DFT (PBE) predicts that scandium orthoaluminate [R3c, rhombohedral] has an elastic constant C13 of 91.18 GPa, an elastic constant C33 of 249.8 GPa, an elastic constant C44 of 95.60 GPa, a Poisson's ratio (Hill average) of 0.269, a longitudinal speed of sound in a polycrystal of 8.860 km/s and a transverse speed of sound in a polycrystal of 4.978 km/s. Measurements on ScAlO3 (perovskite, Pnma) find a longitudinal speed of sound of 10.08 km/s (isotropic aggregate value) and a transverse speed of sound of 5.72 km/s (isotropic aggregate value). DFT (PBE) gives GeMg2Se3 [P-3m1, trigonal] a volume of 21.7 Å³/atom. DFT (PBE) gives AuIn2Sn2 [Fmm2] a calculated band gap of 0.00 eV. DFT (PBE) predicts that a film with its surfaces parallel to the (100) planes of vanadium(IV) oxide (~9 Å thick) has a work function of 5.83 eV. HSE06@PBE gives cubic gallium monophosphide (1 1 0) (17.5 Å thick film) an ionization energy of 5.73 eV. In the lab, it shows an ionisation energy of 6.01 eV ((110) face). r2SCAN meta-GGA gives the (0001) surface of α-quartz GeO2 [P3221] (9.5 Å film) a mean distance to the nearest neighbour of 1.737 Å, a distance between the film's outermost nuclei of 7.081 Å and a shortest distance between two atoms of 1.729 Å. DFT (PBE) predicts that delafossite LaCuO2 (10-10) (6.7 Å thick film) has an electron affinity of 3.88 eV. r2SCAN meta-GGA gives a neutral arsenic-on-aluminum antisite (As_Al) (next to 4 As) in Al3PAs2 [I-4m2, tetragonal] (30-atom cell, μi = μi(pure element)) a formation energy of 2.79 eV. r2SCAN meta-GGA gives marcasite-type iron diphosphide (0 1 0) (16.9 Å thick film) (remark: doubtful) a surface energy of 1.82 J/m2. DFT-LDA predicts that In2Bi [P6_3/mmc, hexagonal] has a lattice constant a of 5.406 Å and a lattice constant c of 6.377 Å. In experiments on it, a = 5.473, c = 6.533 Å (hexagonal, single crystal, 150 K, single-crystal X-ray diffraction). HSE06 hybrid DFT gives substitutional phosphorus on the selenium site (P_Se) (site 3 of 3) in a sheet of W2MoS3Se3 (dopant: P, 11.1%) an ionization energy of 5.85 eV. DFT (PBE) predicts that a free-standing 2D crystal of AlIn2Se2S has an energy of mixing from In3Se2S and Al3Se2S as such sheets of -1.339 meV/atom. SevenNet-0 (machine-learned potential) gives substitutional oxygen on the nitrogen site (O_N) (next to 1 P) in TiPN3 [Amm2, orthorhombic] (1 in every 18 substituted) a substitution energy of -2.64 eV. HSE06 hybrid DFT predicts that PbCdSeTe (11-20) [R3m, rhombohedral] (6.4 Å thick film) has a calculated smallest direct gap of 2.453 eV. HSEsol gives zirconium titanate (1 0 0) [I-4m2, tetragonal] (7.8 Å thick film) a calculated band gap of 4.57 eV. In the lab, bulk ZrTiO4 (alloy, Pbcn) shows a band gap of 3.65 eV (diffuse reflectance at room temperature). BLYP predicts that the (110) surface of Co2CrSi [Fm-3m] (6.0 Å film) has a net magnetic moment of 0.57 μB/atom.